{"formula": "NbHg6", "sg": "Fm-3m", "case": "in the unit cell of CrHg6", "xc": "BLYP", "theoretical energy band gap [eV]": 0.00}
{"formula": "MoTeSe", "sg": "R3m", "case": "under biaxial strain of +3% in the (0001) plane", "xc": "MACE-MPA-0+D3(BJ) (machine-learned potential)", "atomic volume [A^3/atom]": 22.9}
{"formula": "Cu (copper)", "measured": "volume 11.49 Å³/atom (180 K, diffraction)", "xc": "DFT (LDA)", "atomic volume [A^3/atom]": 10.9}
{"formula": "Ba2MnReSb4", "sg": "I-4m2", "case": "uniaxial [110] strain of -0.75%", "xc": "SevenNet-0 (machine-learned potential)", "atomic volume [A^3/atom]": 30.0}
{"formula": "CdMnFeO4", "sg": "Pnma", "xc": "DFT (r2SCAN)", "magnetic moment [μB per atom]": 0.00}
{"formula": "ordered WS1.5Se0.5", "sg": "Pmm2", "case": "uniaxial [001] strain of +1%", "xc": "GFN1-xTB (tight binding)", "E_strained − E_unstrained [meV per atom]": 1.019, "uniaxial stress (+ tensile, − compressive) [GPa]": 1.854}
{"formula": "cubic nickel(II) chromite", "case": "under biaxial strain of +3% in the (001) plane", "measured": "unstrained NiCr2O4 (Fddd): ordered moment 1.83 μB (for Ni, 2 K, neutron powder diffraction)", "xc": "optB88-vdW", "near-Fermi-level density of states (DOS, window half-width ≈ 0.4 eV) [states/eV per atom]": 0.477, "electron spin polarization in an energy window around E_F [%]": 99.27, "maximum local spin moment [Bohr magnetons]": 2.645}
{"formula": "SrPbTi2S6", "sg": "P4/mmm", "xc": "rSCAN", "near-Fermi-level density of states (DOS, window half-width ≈ 0.2 eV) [states/eV per atom]": 0.221}
{"formula": "SiWO5", "sg": "Amm2", "xc": "DFT-PBE", "remark": "doubtful: it includes the strain energy of another functional's geometry", "formation energy [eV atom⁻¹]": -2.00}
{"formula": "YInN2", "sg": "R-3m", "xc": "DFT-PBE", "Debye temperature Θ_D from the average sound velocity [K]": 458.6}
{"formula": "ZrGeSiO6", "sg": "P2", "xc": "HSE06@PBE", "theoretical lowest direct bandgap [eV]": 6.353}
{"formula": "C9Si7", "sg": "Pm", "xc": "DFT-PBEsol", "average C-site bond length (4 nearest neighbors) [Å]": 1.694}
{"formula": "Sb2STe2", "case": "free-standing 2D crystal, isotropic in-plane strain of -0.75%", "xc": "DFT (LDA)", "E_strained − E_unstrained [meV per atom]": 0.961, "mean in-plane 2D stress (positive = tensile) [N/m]": -0.682}
{"formula": "ordered Hf0.5Ti0.5O2", "sg": "Pmmm", "case": "under biaxial strain of +2% in the (001) plane", "xc": "DFT-PBEsol", "atomic volume [A^3/atom]": 11.8}
{"formula": "Sc3InAlN5", "sg": "C2/m", "xc": "WC", "remark": "doubtful: it includes the strain energy of another functional's geometry", "formation energy [eV atom⁻¹]": -1.40}
{"formula": "TaC (tantalum monocarbide)", "sg": "P3m1", "xc": "rSCAN", "near-Fermi-level density of states (DOS, window half-width ≈ 0.2 eV) [states/eV per atom]": 0.480}